Calculations on a (110)-oriented surface of tetragonal YScInN3 in I4mm, No. 107 (film thickness 9.4 Å) with SevenNet-l3i5 (machine-learned potential) yield a surface energy γ of 0.7 J/m².

Calculations on monoclinic Nb2W2S5Te3 in Cm, No. 8 with PBE+D3(BJ) yield a crystallographic density D_x of 7.426 g/cm3, an average nearest-neighbor distance of 2.504 angstrom, an a of 26.39 angstrom, a unit cell dimension b of 3.259 angstrom, a c lattice constant of 5.776 angstrom and a lattice angle β of the conventional cell of 99.14 °.

Calculations on a (110)-oriented surface of diamond (carbon) (H-terminated 6.3 Å slab) with DFT-PBEsol yield a slab thickness between the outermost non-H nuclei of 4.982 angstrom and a minimum pair distance r_min (H atoms omitted) of 1.519 angstrom.

Calculations on a (110) slab of PtFe (thickness ~8 Å, Ru replacing the outermost Fe atoms) with WC yield a work function φ of 5.1 eV.

Calculations on a neutral vacancy on the Ta sublattice (V_Ta) in rock-salt tantalum monocarbide (calculated in a cell of 32 atoms) with DFT-r2SCAN yield an avg. 1NN radial relaxation around the defect (+ outward, − inward) of 0.019 angstrom and a largest displacement of a host atom of 0.067 angstrom.

Calculations on MgPbHfTiO6 in R3m with DFT-PBE yield an ε_∞ (isotropic average) of 5.580.

With DFT-PBEsol, we obtain for a substitutional S impurity at the As site (S_As) (next to 2 Ga and 2 In) in orthorhombic In3GaAs3Bi in Amm2, No. 38 (site fraction 1/12) a ΔE_sub of -0.1 eV.

With DFT-HSE06, we obtain for a neutral vacancy on the Se sublattice (V_Se) in tetragonal SrSe2 in I4/mcm, No. 140 (calculated in a cell of 24 atoms) a theoretical largest gap near E_F of 1.274 eV and a theoretical energy separation between the highest filled and lowest empty states of 1.274 eV.

Calculations on a (0001)-oriented surface of 4H-elemental silver (film thickness 16.9 Å) with DFT-PBE yield a density of states within about 0.2 eV of the Fermi energy of 0.295 states/eV per atom.

With optB88-vdW, we obtain for a neutral O interstitial (O_i) in AlB2-type tantalum diboride in P6/mmm, No. 191 (supercell of 24 atoms, under boron-rich conditions) (remark: doubtful: it includes the strain energy of another functional's geometry) a formation enthalpy of 2.0 eV.

With DFT-PBE, we obtain for the (10-10) surface of VMoN2 in P-3m1 (4.9 Å film) a surface energy γ of 2.0 J/m².

With DFT-r2SCAN, we obtain for monoclinic Nb3W3C5 in Cm, No. 8 a density of states within about 0.4 eV of the Fermi energy of 0.381 states/eV per atom.

With HSE06@PBE, we obtain for a nanosheet of hexagonal Ga2TeSe in P6_3mc, No. 186 (layer count 3) a theoretical band gap E_g of 1.3 eV. In the lab, GaTe0.5Se0.5 (alloy, monoclinic, C2/m) shows a band gap of 1.8 eV (nanostructure, photoluminescence).

With DFT-PBEsol, we obtain for the (110) surface of B2 MgAu in Pm-3m (6.9 Å film) a density of states within about 0.2 eV of the Fermi energy of 0.367 states/eV per atom.

With DFT-PBE, we obtain for a (001)-oriented surface of face-centered cubic metallic lithium (film thickness 8.6 Å) a work function φ of 3.1 eV. In the lab, Li (Im-3m) shows a work function of 2.9 eV.

Calculations on orthorhombic LiCa2Mg2B3N6 in Fmmm, No. 69 with DFT-r2SCAN yield a reciprocal of the direction-averaged inverse hole effective mass of 0.819 m_0 and a highest Γ-point phonon frequency of the simulation cell of 1826 cm⁻¹.

With PET-OMat-S (machine-learned potential), we obtain for a (11-20)-oriented surface of rhombohedral NaCrSe2 in R-3m, No. 166 (film thickness 3.7 Å) a surface energy γ of 0.4 J/m².

Calculations on a (010)-oriented surface of orthorhombic Ti2NbCN2 in Imm2, No. 44 (film thickness 4.3 Å) with DFT-r2SCAN yield a work function φ of 2.8 eV.

Calculations on a substitutional Pb impurity at the In site (Pb_In) in tetragonal InAlN2 in I-42d, No. 122 (site fraction 1/8) with DFT-r2SCAN (remark: doubtful) yield a total magnetic moment per cell of 0.375 μB and a maximum local spin moment of 0.062 μB.

Calculations on the (110) surface of MnV in Pm-3m (12.1 Å film) with DFT-PBEsol (remark: doubtful) yield a density of states within about 0.2 eV of the Fermi energy of 0.813 states/eV per atom.

Calculations on a sheet of Cr2SeTe in P4mm (2 layers) with rev-vdW-DF2 (remark: doubtful) yield a net magnetic moment μ of 0.2 μ_B/atom.

Calculations on a (100)-oriented surface of orthorhombic Si3C2Ge in Imm2, No. 44 (film thickness 4.8 Å) with DFT-r2SCAN (remark: doubtful: it includes the strain energy of another functional's geometry) yield a surface energy γ of 1.8 J/m².

Calculations on a (001) slab of silicon dioxide (~9 Å thick) with DFT-r2SCAN yield an electron affinity (EA) of 4.2 eV.

Calculations on rhombohedral InGaAsBi in R3m, No. 160 with DFT-PBEsol yield a cell volume per atom of 30 Å3/atom.